formula	symmetry	system	functional	theoretical band gap [eV]	experiment
NaNCO	Pm	-	evGW0@r2SCAN	8.48	-
NbW2S3Te2Se	Cm	-	HSE06+D3(BJ)	0.00	-
TiCr3C2N2	C2/m	-	hybrid DFT (HSE06)	0.00	-
ZrO2	P42/nmc	+0.75% shear strain between [100] and [001]	DSH	6.57	unstrained ZrO2 (tetragonal, P42/nmc): band gap = 5.8 eV
Ca2ZnNSb	P21/m	+0.5% biaxial strain parallel to (100)	hybrid DFT (HSE06)	0.91	-
PbSnZnSe3	I4mm	external pressure of 3 GPa	hybrid DFT (HSE06)	0.00	-
Fe5Cd	Cmmm	-	hybrid DFT (HSE06)	0.00	-
distrontium stannate	P42/ncm	+0.5% axial strain in the [001] direction	PBEsol0	5.23	unstrained Sr2SnO4 (Cmce): optical gap = 4.6 eV (roughly, at an unstated temperature, by optical absorption)
AlTeF	P-1	-	DD-RSH-CAM	3.09	-
Cd6S2SeTe3	P3m1	-1% axial strain in the [0001] direction	mTASK	1.61	-
AgNi3Sn3	Cm	-	HISS	0.00	-
V4N	Pm-3m	+1% biaxial strain parallel to (110)	DFT (r2SCAN)	0.00	-
RbSnTe2	I4/mcm	on the lattice of KSnTe2	hybrid DFT (HSE06)	0.00	-
Mg4SiGe3P2As6	P1	+1.5% axial strain in the [001] direction	hybrid DFT (HSE06)	1.84	-
α-N	Pa-3	started as Pa-3	rev-vdW-DF2	7.19	N2 (Pa-3): optical gap = 8.5 eV (film, 6 K, VUV absorption)
BiNiO3	R3c	-	DFT (r2SCAN)	0.00	BiNiO3 (triclinic distorted perovskite, P-1): band gap = 1.1 eV (powder, soft X-ray emission and absorption)
Ca2GaSe4	P21/c	-	hybrid DFT (HSE06)	2.08	-
ordered Ta1.5Nb1.5In	I4mm	-	PBEsol+DMFT	0.00	-
Kr	Fm-3m	at 6 GPa	M08-SO	10.73	Kr (solid) at ambient pressure: band gap = 11.6 eV (between occupied and unoccupied single-particle bands)
Ir3Pd5	P4/mmm	-	r2SCAN+rVV10	0.00	-
karrooite (magnesium dititanate)	-	-	hybrid DFT (HSE06)	4.43	band gap = 3.4 eV (pseudobrookite)
Ga2TeSe4	I4/m	-1% uniaxial strain along [001]	CAM-B3LYP	4.84	-
PbMn2Cl6	P-31m	-2% axial strain in the [0001] direction	DFT (r2SCAN)	3.07	-
La3Cu2Ga2	C2/m	-	DFT (r2SCAN)	0.00	-
Cr2ZrTi2CP4	Imm2	-	DFT-PBEsol	0.00	-
Ca3Cu7MgZn	R-3m	R-3m atomic arrangement with 100% mixed pairs	DFT-PBEsol	0.00	-
C2N2S2Se	Pnma	-	HISS	3.73	-
Hg3AsI3	Pm	-	hybrid DFT (HSE06)	1.02	-
Mg2AgAlTe4	I-42m	-	DFT (r2SCAN)	2.30	-
cinnabar-type HgSe	P3221	-	evGW@r2SCAN	1.71	HgSe (F-43m): band gap = 0.0 eV (zero-gap material)
Ti3C2N	Immm	-	LDA (VWN)	0.00	-
RhPt8	I4/mmm	-0.75% axial strain in the [001] direction	hybrid DFT (HSE06)	0.00	-